β-As2Te3 (space group R-3m) (+2.25% biaxial strain in the (0001) plane) was studied in r2SCAN+D3(BJ), where its volume per atom equals 28.4 Å³ per atom. Experiment gives unstrained As2Te3 (C2/m) a volume of 28.45 Å³/atom (diffraction).
HfP₄Sr₂Zr (space group P1̄) was studied in MACE-MPA-0 (machine-learned potential), where its volume per atom equals 23.0 Å³ per atom.
Within rSCAN, CsNaSeTe (space group P3m1) is found to have a volume per atom of 40.6 Å³ per atom.
Within DFT (PBEsol), Fe₅Hf₄Zr (space group P4/mmm) is found to have a volume per atom of 15.0 Å³ per atom.
BeMnTe₂ (space group I4̄2d) was studied in DFT (PBEsol) (remark: not the ground state), where its volume per atom equals 25.9 Å³ per atom.
Within DFT (PBEsol), GeMn₂Si (space group P2₁) ((001) in-plane biaxial strain of +0.8%) is found to have a volume per atom of 12.0 Å³ per atom.
AsGa₅N₃P (space group Imm2) was studied in PET-MAD-S 1.6 (machine-learned potential), where its volume per atom equals 14.8 Å³ per atom.
Within MACE-MPA-0 (machine-learned potential), Au₄HfMg₃ (space group P4/mmm) is found to have a volume per atom of 18.4 Å³ per atom.
Within r2SCAN meta-GGA, CuMoTi₂ (space group Fm3̄m) is found to have a volume per atom of 14.9 Å³ per atom.
Al₂GaInN₄ (space group C2/m) was studied in SCAN+rVV10, where its volume per atom equals 9.6 Å³ per atom.
Within TM, A-type O₃Pu₂ is found to have a volume per atom of 14.3 Å³ per atom. In the lab, it shows a volume of 15.21 Å³/atom (diffraction).
Within rVV10, C₂H₄N₄ (space group P2₁/c) is found to have a volume per atom of 10.3 Å³ per atom. In the lab, it shows a volume of 10.49 Å³/atom (diffraction).